NiAl7 (space group Fm-3m), in the TiAl7 lattice by LDA → largest spin moment on one atom 0.000 μB
MnZn2CoSe4 (space group P-42m), +1.5% [001] uniaxial strain, lateral dimensions fixed by TM → largest spin moment on one atom 4.144 μB
V2SiO5 (space group I41/amd) by r2SCAN → largest spin moment on one atom 1.675 μB
Sr2LaRuO6 (space group P-1) by MS-B86bl (remark: not the ground state) → largest spin moment on one atom 2.075 μB
Ba2MnTeO6 (space group Fm-3m) by vdW-DF2 (remark: not the ground state) → largest spin moment on one atom 4.237 μB [experiment: ordered moment 4.34 μB (for Mn, 2.1 K, neutron powder diffraction)]
Mn3PtAs (space group P-4m2) by PBEsol (remark: doubtful) → largest spin moment on one atom 3.281 μB
VMo2S5Se (space group P3m1) by HSE06+D3(BJ) → largest spin moment on one atom 1.031 μB
CdLa2VO6 (space group R-3) by HSE06 → largest spin moment on one atom 0.837 μB
NbCoSi (space group F-43m), in the VCoSi lattice by AM05 → largest spin moment on one atom 0.000 μB
Cs2MoOCl5 (space group I4mm) by PBEsol+U → largest spin moment on one atom 0.961 μB
MnSnF6 (space group Fm-3m) by HSE06 (remark: not the ground state) → largest spin moment on one atom 4.480 μB
Ba2OsBiO6 (space group R-3), +0.75% uniaxial strain along [1-100] by SOGGA (remark: not the ground state) → largest spin moment on one atom 1.975 μB, energy relative to the unstrained cell -0.141 meV/atom, uniaxial stress, positive in tension 0.399 GPa